First-principles data

With the study of a defect (r2SCAN+rVV10, against HSE06's band edges), we obtain for an iron interstitial defect (Fe<sub>i</sub>) in tetragonal AlMg<sub>2</sub>AgTe<sub>4</sub> (space group I-42m, no. 121) an E<sub>form</sub> (mid-gap Fermi level, growth conditions favoring the defect) of 2.27 eV and an interstitial E<sub>f</sub> at E<sub>F</sub> = E<sub>g</sub>/2 (elemental chemical potential) of 2.27 eV.

Calculations on monoclinic TbSrF<sub>5</sub> (space group P2<sub>1</sub>/c, no. 14) with HSE06 (remark: 4f levels left out) yield a calculated smallest valence-to-conduction band separation at the same k-point of 9.52 eV and a calculated band gap in the presence of spin-orbit coupling of 9.51 eV.

Calculations on hexagonal Rh<sub>6</sub>CaSiAs<sub>3</sub>(0001) surface (space group P-6m2, no. 187) (sites: 2) with RPA, on RPBE's structures yield an adsorption energy of CO in the random phase approximation of -2.03 eV.

Calculations on 1T-tantalum disulfide with optB86b-vdW yield an E<sub>form</sub> of -1.1 eV per atom. Experimentally, TaS2 (hexagonal) has a formation enthalpy of -354 kJ/mol (298 K).

Calculations on Ba2CrN3 (space group Cmce) with r2SCAN yield a bulk modulus of 82 GPa.

With r2SCAN, we obtain for Sr2H3I (space group P-3m1) a magnetization M of 0.0 μ_B/atom.

With evGW0, we obtain for Na4Sn2Si3O12 (space group R-3c) a calculated bandgap of 7.0 eV.

Calculations on monoclinic CuC<sub>6</sub>O<sub>4</sub>N<sub>6</sub>H<sub>4</sub>(021) surface (space group P2<sub>1</sub>/c, no. 14) with r2SCAN+rVV10 yield a γ<sub>surf</sub> of 0.2 J/m2.

With r2SCAN, we obtain for tetragonal Sn<sub>4</sub>Ta<sub>5</sub> (space group I4/m, no. 87) an E<sub>form</sub> of 0.1 eV per atom.

Calculations on orthoferrite TbFeO<sub>3</sub> with r2SCAN+U yield an E<sub>form</sub> of -2.9 eV per atom. When TbFeO3 (Pnma) is measured, the formation enthalpy is -1372 kJ/mol (298.15 K, solid-state electrochemical cells and DSC).

With r2SCAN, we obtain for the (110) surface of Ag8Cd16Ga7AlS32 (space group Cm) a γ<sub>surf</sub> of 0.4 J/m2.

Calculations on Mg3Zn12SnS16 (space group I-43m) (no spin) with r2SCAN yield an atomic volume of 21 Å3/atom.

Calculations on rhombohedral Pt<sub>5</sub>GdSb(0001) surface (space group R-3, no. 148) with r2SCAN yield a DFT-r2SCAN adsorption energy of atomic hydrogen of -0.49 eV, a DFT-r2SCAN adsorption energy of atomic oxygen of -0.44 eV and a r2SCAN adsorption energy of H relative to that of O of -0.05 eV.

With r2SCAN, we obtain for Nb2VC2 (space group C2/m) a magnetization M of 0.0 μ_B/atom.

With r2SCAN+rVV10, we obtain for BaBi2O6 (space group P-31m) an atomic volume of 17 Å3/atom.

Calculations on tetragonal Pb<sub>4</sub>TlSe<sub>5</sub>(110) surface (space group I4/mmm, no. 139) with r2SCAN+rVV10 yield a γ<sub>surf</sub> of 0.4 J/m2.

With r2SCAN, we obtain for hexagonal Al<sub>6</sub>NdLa (space group P-6m2, no. 187) an atomic volume of 22 Å3/atom.

Calculations on orthorhombic Ta<sub>9</sub>ZrSi<sub>6</sub> (space group Amm2, no. 38) (no spin) with r2SCAN yield an E<sub>form</sub> of -0.6 eV per atom.

With r2SCAN, we obtain for triclinic LaBN<sub>2</sub> (space group P-1, no. 2) a bulk modulus of 128 GPa.

With r2SCAN+D4, we obtain for rhombohedral Ir<sub>2</sub>La<sub>4</sub>NCl (space group R-3m, no. 166) (no spin) a calculated density of 8.31 g cm⁻³ and a DOS at E<sub>F</sub> of 0.781 per eV per atom.

Calculations on a neutral cadmium vacancy (VCd) in tetragonal ZnCdHg<sub>2</sub>S<sub>4</sub> (space group I-42m, no. 121) with r2SCAN+rVV10 yield a net magnetic moment of the vacancy supercell relative to the pristine supercell of 0.00 Bohr magnetons.

Calculations on kesterite SnBeCu<sub>2</sub>S<sub>4</sub>(110) surface with r2SCAN (remark: may be polar) yield a γ<sub>surf</sub> of 0.6 J/m2.

With the study of a defect (r2SCAN, against HSE06's band edges), we obtain for P on S's site in Ag2Ga2SeS3 (space group C2) an E<sub>form</sub> (mid-gap Fermi level, growth conditions favoring the defect) of 0.93 eV.

With RPBE, we obtain for tetragonal AlCuFe (space group P4/nmm, no. 129) (compare: mixture) a RPBE equilibrium volume of 12.86 Å3/atom, an energy of formation E<sub>f</sub> at the RPBE level of -0.213 eV per atom and a maximum atomic moment m<sub>max</sub> at the RPBE level of 2.18 Bohr magnetons.